{"formula": "wurtzite ZnTe", "xc": "PBEsol", "V/N [A^3/atom]": 27.9, "lab value": "volume = 27.59 Å³/atom (diffraction)"}
{"formula": "cubic ordered SnSe₀.₂₅S₀.₇₅", "sg": "Pm3̄m, cubic", "xc": "PBE", "V/N [A^3/atom]": 25.5}
{"formula": "Al4PAs3", "sg": "Pmm2", "xc": "PBEsol", "V/N [A^3/atom]": 22.3}
{"formula": "orthorhombic ordered NiAs₀.₇₅Sb₀.₂₅", "sg": "Pmm2, orthorhombic", "xc": "PBE", "V/N [A^3/atom]": 15.3}
{"formula": "Ti2ZrCN2", "sg": "P3m1", "xc": "PET-OMat-S (machine-learned potential)", "V/N [A^3/atom]": 10.7}
{"formula": "cubic Pb₃SiGe₄", "sg": "P4̄3m, cubic", "xc": "PET-MAD-S 1.6 (machine-learned potential)", "V/N [A^3/atom]": 29.2}
{"formula": "trigonal Al₂O₃", "sg": "P3₁21, trigonal", "xc": "PET-OMAD-S (machine-learned potential)", "V/N [A^3/atom]": 12.3, "lab value": "Al2O3 (R-3c): volume = 8.47 Å³/atom (diffraction)"}
{"formula": "rhombohedral YLuAsBi", "sg": "R3m, rhombohedral", "xc": "PET-OMAD-S (machine-learned potential)", "V/N [A^3/atom]": 26.3}
{"formula": "Zr2CN", "sg": "P4/mmm", "xc": "PET-OMat-S (machine-learned potential)", "V/N [A^3/atom]": 12.6}
{"formula": "monoclinic ordered ZnS₀.₇₅Se₀.₂₅", "sg": "Cm, monoclinic", "xc": "Stillinger-Weber (force field)", "V/N [A^3/atom]": 20.7}
{"formula": "orthorhombic ordered PbS₀.₈Se₀.₂", "sg": "Immm, orthorhombic", "xc": "PBEsol", "V/N [A^3/atom]": 26.2}
{"formula": "trigonal La₂Pd₄CdPb", "sg": "P3̄m1, trigonal", "xc": "PBEsol", "V/N [A^3/atom]": 21.5}
{"formula": "monoclinic In₃GaAl₂As₂Sb₄", "sg": "C2, monoclinic", "xc": "r2SCAN", "V/N [A^3/atom]": 24.0}
{"formula": "rocksalt LuS", "sg": "Fm3̄m, cubic", "xc": "optB88-vdW", "V/N [A^3/atom]": 19.4, "lab value": "volume = 19.12 Å³/atom (diffraction)"}
{"formula": "IrPtGeSi", "sg": "Pmn21", "xc": "PBEsol", "V/N [A^3/atom]": 15.1}
{"formula": "tetragonal ThPTe", "sg": "P4/nmm, tetragonal", "xc": "SevenNet-l3i5 (machine-learned potential)", "V/N [A^3/atom]": 26.4}
{"formula": "rhombohedral BaSrCuO₂Br", "sg": "R3m, rhombohedral", "xc": "PBE", "V/N [A^3/atom]": 25.4}
{"formula": "tetragonal ordered InSb₀.₅As₀.₅", "sg": "I4̄2d, tetragonal", "xc": "PBE", "V/N [A^3/atom]": 25.9}
{"formula": "hexagonal Y₂In", "sg": "P6₃/mmc, hexagonal", "xc": "MACE-MPA-0 (machine-learned potential)", "V/N [A^3/atom]": 28.3, "lab value": "volume = 28.26 Å³/atom (diffraction)"}
{"formula": "rhombohedral RhCo", "sg": "R3̄m, rhombohedral", "xc": "PET-OMat-S (machine-learned potential)", "V/N [A^3/atom]": 12.7}
{"formula": "CaF2", "sg": "P42/mnm", "xc": "LDA", "V/N [A^3/atom]": 15.2, "lab value": "CaF2 (Fm-3m): volume = 13.59 Å³/atom (diffraction)"}
{"formula": "Au4In4SnSb3", "sg": "Amm2", "xc": "MACE-MPA-0 (machine-learned potential)", "V/N [A^3/atom]": 26.1}
{"formula": "rhombohedral In₂NSb", "sg": "R3m, rhombohedral", "xc": "PBEsol", "V/N [A^3/atom]": 23.5}
{"formula": "Ge2Sb2SeTe4", "sg": "Cm", "xc": "PBE", "V/N [A^3/atom]": 31.4}